SmMnO3 (Pnma): theory against experiment

### Bulk modulus
| source | value | notes |
|---|---|---|
| expt. | 149 GPa | orthorhombic perovskite, 300 K, synchrotron powder XRD in diamond anvil cell |
| r²SCAN | 163 GPa | calculated |
| r2SCAN+U | 164 GPa | calculated |

### Volume
| source | value | notes |
|---|---|---|
| expt. | 11.66 Å³/atom | 296 K, diffraction |
| expt. | 11.75 Å³/atom | diffraction |
| expt. | 11.78 Å³/atom | diffraction |
| expt. | 11.73 Å³/atom | diffraction |
| r2SCAN+U | 11.81 Å³/atom | calculated |
| r²SCAN | 11.71 Å³/atom | calculated |
| PBE+U | 12.19 Å³/atom | calculated |

### Curie-Weiss temperature
| source | value | notes |
|---|---|---|
| expt. | -15 K | approximate, linear region near 70 K only |
| r2SCAN+U fit to orders | 209 K | calculated |

### Highest zone-center phonon (calculated without LO-TO splitting)
| source | value | notes |
|---|---|---|
| expt. | 606.6 cm⁻¹ | polarized micro-Raman at room temperature |
| r2SCAN+U | 616 cm⁻¹ | calculated |